Simulation summary

DFT-r2SCAN predicts that InBP2 (space group No. 164) has a V/N of 17.3 Å³/atom. DFT-r2SCAN predicts that Hf3ZrO8 (space group P1) has a theoretical energy band gap of 4.41 eV. PBE0 predicts that Al2NbSbO8 (space group Cm) has a theoretical energy band gap of 5.61 eV. GLLB-SC predicts that Li2MgSi2O6 (space group No. 148) has a m_e* of 0.53 mₑ. DFT-PBEsol predicts that La2BiAlO6 (lanthanum bismuth aluminum oxide) (space group No. 225) has a V/N of 13.6 Å³/atom. GW (G0W0 from PBE) gives Na2Te (space group Fm-3m) (+2.4% uniaxial strain along [111]) a theoretical lowest direct band-gap energy E_dir of 3.281 eV. r²SCAN+rVV10 gives GeBi2S2Te2 (space group I-4m2) (at 6 GPa) a V/N of 26.8 Å³/atom. GLLB-SC gives Ga3AlO6 (gallium aluminum oxide) (space group No. 146) (+0.75% axial strain in the [0001] direction) a theoretical lowest direct band-gap energy E_dir of 5.795 eV. Experimentally, Al0.5Ga1.5O3 (alloy, monoclinic beta, C2/m) has a band gap of 5.15 eV (film, XPS energy loss onset). DFT-PBEsol gives the Ru-Co-Ni compound RuCoNi (space group No. 107) (keeping the FeCoNi lattice) an average v_F of 3.000 10⁵ m/s and a spin polarization ratio near the Fermi energy of 1.19 %. DFT-PBEsol gives Ni7Si4 (nickel silicide) (space group No. 187) (under biaxial strain of +0.5% in the (0001) plane) a (0001) out-of-plane strain of -0.299 %. DFT-PBE predicts that a 2D form of GeCrTe3 has a m_e* of 0.63 mₑ. DFT (LDA) gives ScZnInO4 (space group R3m) a V/N of 12.3 Å³/atom. r²SCAN+SOC predicts that the Ta-Zn compound TaZn2 (space group No. 227) (-0.5% axial strain in the [111] direction) has a V/N of 14.5 Å³/atom. DFT-r2SCAN predicts that PbZrSe3 (space group P63/mmc) has a formation energy from the elements of -0.92 eV per atom. DFT-r2SCAN gives MoNbN2 (molybdenum niobium nitride) (space group No. 156) (at 10 GPa) a V/N of 12.1 Å³/atom. GW (G0W0 from PBE) gives SnPt2S6 (tin platinum sulfide) (space group No. 162) a theoretical lowest direct band-gap energy E_dir of 1.717 eV. GFN1-xTB (tight binding) predicts that W3MoS4Se4 (space group No. 156) (under biaxial strain of -1% in the (0001) plane) has a m_e* of 1.10 mₑ. DFT-PBEsol predicts that GaAlN2 (gallium aluminum nitride) (space group No. 156) (under biaxial strain of -1.5% in the (0001) plane) has a (0001) out-of-plane strain of 0.758 %. r²SCAN+D3(BJ) gives WMo3S6Te2 (space group No. 44) a V/N of 20.0 Å³/atom. GFN1-xTB (tight binding) gives CuCl2 (space group P4/mmm) an average DOS within approximately ±0.2 eV of the Fermi level of 0.483 states/eV per atom, an average v_F of 3.661 10⁵ m/s, an elastic stiffness coefficient c11 of 158.6 GPa, an elastic stiffness coefficient c12 of 54.97 GPa, an elastic stiffness coefficient c13 of 2.94 GPa and an elastic stiffness coefficient c33 of 22.78 GPa. PBEsol+U predicts that monoclinic manganese metavanadate has a magnetic moment per atom of 0.56 μ_B/atom. DFT-r2SCAN predicts that HfPtGe2 (hafnium platinum germanide) (space group No. 31) (under biaxial strain of +1% in the (001) plane) has a V/N of 18.0 Å³/atom. DFT-r2SCAN predicts that SiPbN2F2 (space group No. 65) (remark: doubtful) has an average DOS within approximately ±0.2 eV of the Fermi level of 0.092 states/eV per atom. r²SCAN+rVV10 gives Ag2GaAlS4 (silver gallium aluminum sulfide) (space group No. 40) a V/N of 21.2 Å³/atom. rSCAN gives Zr4CN3 (space group No. 221) (-4.5% biaxial strain in (001), no Poisson relaxation) an average DOS within approximately ±0.2 eV of the Fermi level of 0.251 states/eV per atom. DFT-PBEsol gives Al8C3Si3 (space group No. 8) (under biaxial strain of +1% in the (001) plane) a theoretical energy band gap of 0.00 eV. DFT-PBEsol gives Al4P2AsSb (space group Pmm2) (-1% biaxial strain in the (010) plane) (remark: doubtful) a directionally averaged hole effective mass (harmonic mean) of 0.360 mₑ. GFN1-xTB (tight binding) gives GeSi3 (space group No. 156) (+3% biaxial strain in (0001), no Poisson relaxation) a m_e* of 0.32 mₑ. PET-OMAD-S (machine-learned potential) predicts that alpha-tin (-1.6% axial strain in the [001] direction) (remark: without LO-TO splitting) has a highest phonon wavenumber at q = 0 (without LO–TO splitting) of 186 1/cm. When Sn (diamond cubic (alpha-Sn), Fd-3m) is measured, the highest zone-centre phonon is 198 cm⁻¹ (film, 300 K, Raman spectroscopy). CHGNet 0.3.0 (machine-learned potential) predicts that TiNbGe4 (space group F222) (-4.5% biaxial strain in the (001) plane) has an E(ε) − E(0) of 43.07 meV per atom and an average of the two in-plane principal stresses (tension taken as positive) of -7.939 GPa. r²SCAN+rVV10 predicts that the Co-Pd compound Co2Pd (space group No. 63) (NSP calculation) (remark: doubtful: it includes the strain energy of another functional's geometry) has a total energy with respect to the ferromagnetically initialised solution of 690.5 meV per Co atom. DFT-r2SCAN gives the Dy-Pt-Bi compound DyPtBi (space group No. 216) (under biaxial strain of +0.5% in the (001) plane) (remark: doubtful: the cells may be in different spin or electronic states, so their differences needn't come from the stated change) a magnetic moment per atom of 1.63 μ_B/atom.